Q: What does GW (G0W0@r2SCAN) give for GaBPAs (R3m) ((0001) biaxial strain, ε∥ = +2.4%, ε⊥ = 0)?
A: The calculated smallest direct gap is 1.764 eV.

Task: estimate the rVV10 result for C16H4Cl4N4 (P-1).
Answer: calculated smallest direct gap 1.573 eV

Q: What does DFT-HSE06 give for In3Al2P3As2 (R3m)?
A: The calculated smallest direct gap is 1.528 eV.

Task: estimate the DFT-HSE06 result for ordered Hg0.4Cd0.6Te (R3m).
Answer: calculated smallest direct gap 0.676 eV

Task: estimate the AM05 result for Pb3SeTe2 (P-3m1).
Answer: calculated smallest direct gap 0.689 eV

Task: estimate the PBEsol0 result for InGa5AsSb5 (P3m1) (+1.2% uniaxial strain along [0001]).
Answer: calculated smallest direct gap 1.081 eV

Q: What does DFT-HSE06 give for CsRbCdFeH6 (P3m1) (using the CsRbMgFeH6 cell parameters)?
A: The calculated smallest direct gap is 3.660 eV, the shear modulus (Hill average) is 13.90 GPa, the Young's modulus (Hill average) is 35.98 GPa, the elastic constant C11 is 38.03 GPa, the elastic constant C12 is 16.00 GPa and the elastic constant C13 is 4.33 GPa.

Q: What does HSE06+D3(BJ) give for InGa5Te3Se3 (Cm) (+0.5% (001) biaxial strain)?
A: The calculated smallest direct gap is 1.710 eV.

Task: estimate the HSE06+D3 result for C9H6FNO3S (P-1).
Answer: calculated smallest direct gap 4.167 eV

Task: estimate the r2SCANh result for InGaAl3Sb5 (Cm) (-0.8% biaxial strain in the (001) plane).
Answer: calculated smallest direct gap 1.548 eV

Task: estimate the DFT-PBEsol result for SnPtS4 (P-4m2) (uniaxial [001] strain of +3%, laterally clamped).
Answer: calculated smallest direct gap 1.523 eV

Task: estimate the DFT-HSE06 result for SrO2 (C2/c) (strained +1.5% in shear between [010] and [001]).
Answer: calculated smallest direct gap 5.409 eV, energy relative to the unstrained cell 0.420 meV/atom and shear stress 0.548 GPa

Q: What does B3PW91 give for Pb3CdSe2Te2 (R-3m)?
A: The calculated smallest direct gap is 1.594 eV.

Task: estimate the DFT-r2SCAN result for InBPAs (Pmn2_1).
Answer: calculated smallest direct gap 0.496 eV

Task: estimate the PBE0 result for CdS (R3m).
Answer: calculated smallest direct gap 2.816 eV
In the lab, CdS (wurtzite, P63mc) shows a band gap of 2.42 eV (at Γ).

Q: What does DD-PBE0 give for K2Ge2Br4ICl (Pm)?
A: The calculated smallest direct gap is 4.228 eV.

Task: estimate the DFT-HSE06 result for B-type Sc2O3 (C2/m).
Answer: calculated smallest direct gap 5.524 eV
Experimentally, Sc2O3 (cubic, Ia-3) has a band gap of 6.0 eV.

Task: estimate the HSE06@PBE result for ZnAl2SnN4 (Pm).
Answer: calculated smallest direct gap 2.205 eV

Task: estimate the DFT-PBEsol result for CdBe3Se2Te2 (R3m).
Answer: calculated smallest direct gap 1.827 eV

Q: What does mBJ give for CuNbO3 (C2/m) (+4.5% uniaxial strain parallel to [100])?
A: The calculated smallest direct gap is 0.703 eV.
In the lab, unstrained CuNbO3 (C2/m) shows a smallest direct gap of 2.09 eV (powder, diffuse reflectance).

Q: What does HSEsol give for InGa2AlSb4 (P-42m)?
A: The calculated smallest direct gap is 0.841 eV and the hole mass (harmonic mean over directions) is 0.140 m_e.

Q: What does DFT-HSE06 give for HfGeO4 (Cm)?
A: The calculated smallest direct gap is 5.012 eV.

Q: What does SCAN+rVV10 give for MgSiO3 post-perovskite (-3% (001) biaxial strain)?
A: The calculated smallest direct gap is 6.528 eV.
In the lab, unstrained MgSiO3 (enstatite, Pbca) shows a band gap of 8.8 eV (300 K, normal-incidence specular reflectance).

Task: estimate the SCAN+rVV10 result for Rb2AgBiF6 (Fm-3m).
Answer: calculated smallest direct gap 3.424 eV